Computed values

Crystal & Space group & System & Method & Remark & Result & experiment \\
\hline
PtCoFe$_2$ & Pmm2, orthorhombic & - & vdW-DF-cx & - & DOS within ~0.4 eV of E$_F$ 0.752 states/eV per atom; spin polarisation in the vicinity of the Fermi level -52.09 %; maximum spin magnetic moment on a single atom 2.850 μB & - \\
Pb2Ge5Si5 & P3m1 & neutral Ge vacancy (site 5 of 5), 36-atom cell & DFT-r2SCAN & - & DOS within ~0.4 eV of E$_F$ 0.170 states/eV per atom & - \\
ordered InSe$_{0.5}$S$_{0.5}$ & P4/mmm, tetragonal & - & DFT-PBEsol & - & DOS within ~0.4 eV of E$_F$ 0.444 states/eV per atom; highest phonon frequency at q = 0 for the cell used in the calculation 175.8 cm^-1; energy of mixing ΔE$_{mix}$ (reference states: InSe and InS, both in space group Fm$\bar{3}$m) 9.043 meV per atom & - \\
VTaC & P3m1, trigonal & oxygen incorporated on the carbon sublattice, 1 of 9 replaced & DFT-r2SCAN & - & DOS within ~0.4 eV of E$_F$ 0.445 states/eV per atom & - \\
TiWN$_2$ & P$\bar{3}$m1, trigonal & - & DFT-PBEsol & - & DOS within ~0.4 eV of E$_F$ 0.281 states/eV per atom & - \\
rutile VO$_2$ & - & tungsten incorporated on the vanadium sublattice, doped with 25% tungsten & DFT (LDA) & - & DOS within ~0.4 eV of E$_F$ 0.666 states/eV per atom & - \\
ordered NbWS$_3$Te$_{0.5}$Se$_{0.5}$ & Pm, monoclinic & - & AM05 & doubtful & DOS within ~0.4 eV of E$_F$ 0.439 states/eV per atom & - \\
TiTa3Al2C2 & P3m1 & N substituting for C (next to 6 Ta), 1 in 8 & DFT-PBEsol & - & DOS within ~0.4 eV of E$_F$ 0.344 states/eV per atom & - \\
Mn$_2$LaSi$_2$ & I4/mmm, tetragonal & with -1.5% equibiaxial strain applied parallel to (001) & DFT-r2SCAN & - & DOS within ~0.4 eV of E$_F$ 0.565 states/eV per atom; spin polarisation in the vicinity of the Fermi level -29.20 %; maximum spin magnetic moment on a single atom 2.335 μB & unstrained Mn2LaSi2 (I4/mmm): ordered moment = 2.74 μB (for Mn, 4.2 K, neutron powder diffraction) \\
Rh$_2$FeMn & Fm$\bar{3}$m, cubic & - & DFT-PBEsol & doubtful & DOS within ~0.4 eV of E$_F$ 0.978 states/eV per atom; maximum spin magnetic moment on a single atom 3.546 μB; energy of mixing ΔE$_{mix}$ (reference states: FeRh and MnRh, both in space group Pm$\bar{3}$m) 15.72 meV per atom & - \\
L12 TiPd3 & Pm-3m & Zr substituting for Ti, 1 in 8 & vdW-DF-cx & - & DOS within ~0.4 eV of E$_F$ 0.358 states/eV per atom & - \\
CrB & Cmcm & W substituting for Cr, 1 in 12 & AM05 & - & DOS within ~0.4 eV of E$_F$ 0.694 states/eV per atom & - \\
TiAs & P6$_3$/mmc, hexagonal & - & DFT-PBE & - & DOS within ~0.4 eV of E$_F$ 0.549 states/eV per atom & - \\
HfTi3N4 & R-3m & - & LAK & - & DOS within ~0.4 eV of E$_F$ 0.397 states/eV per atom & - \\
SnZr$_2$Hf$_3$ & Pmm2, orthorhombic & lead incorporated on the tin sublattice, doped with 25% lead & DFT-r2SCAN & - & DOS within ~0.4 eV of E$_F$ 0.834 states/eV per atom & - \\
Al$_6$Ag & C2/m, monoclinic & neutral silver antisite on the aluminum site (next to 2 Ag and 10 Al), calculated in a cell of 28 atoms & DFT-r2SCAN & - & DOS within ~0.4 eV of E$_F$ 0.387 states/eV per atom & - \\
In$_6$N$_5$P & P3m1, trigonal & - & PBE+D2 & - & DOS within ~0.4 eV of E$_F$ 0.069 states/eV per atom & - \\
FeZrHf$_2$Sc$_3$Te$_2$ & Amm2, orthorhombic & - & DFT-r2SCAN & - & DOS within ~0.4 eV of E$_F$ 0.780 states/eV per atom; spin polarisation in the vicinity of the Fermi level -6.54 % & - \\
Fe2As & P4/nmm & Ni substituting for Fe (12-fold site), 1 in 16 & DFT-PBEsol & - & DOS within ~0.4 eV of E$_F$ 0.960 states/eV per atom; spin polarisation in the vicinity of the Fermi level -51.89 %; net magnetic moment of the simulation cell (spin only) 23.02 μB; maximum spin magnetic moment on a single atom 2.105 μB & - \\
WCuSrBaO$_6$ & I$\bar{4}$, tetragonal & - & DFT-PBE & doubtful: the average over energy may be far from the value at the Fermi level itself, and can even change the other way & DOS within ~0.4 eV of E$_F$ 0.119 states/eV per atom; spin polarisation in the vicinity of the Fermi level -23.61 % & - \\
MnB$_2$ & P6/mmm, hexagonal & neutral boron vacancy, calculated in a cell of 24 atoms & DFT-PBE & - & DOS within ~0.4 eV of E$_F$ 0.327 states/eV per atom; net magnetic moment of the simulation cell (spin only) 0.001 μB; maximum spin magnetic moment on a single atom 2.121 μB & - \\
PdSe$_2$ & Pa$\bar{3}$, cubic & - & optB86b-vdW & - & DOS within ~0.4 eV of E$_F$ 0.566 states/eV per atom & - \\
TiNbMoSi6 & P2 & neutral Mo vacancy, 36-atom cell & LAK & - & DOS within ~0.4 eV of E$_F$ 0.291 states/eV per atom & - \\
Ni$_2$Ru$_2$PdPtSi$_3$ & Amm2, orthorhombic & - & DFT-PBEsol & - & DOS within ~0.4 eV of E$_F$ 0.587 states/eV per atom; energy of mixing ΔE$_{mix}$ (reference states: PtPd$_3$Ni$_2$Si$_3$ and PtRu$_3$Ni$_2$Si$_3$, both in space group Amm2) 20.58 meV per atom & - \\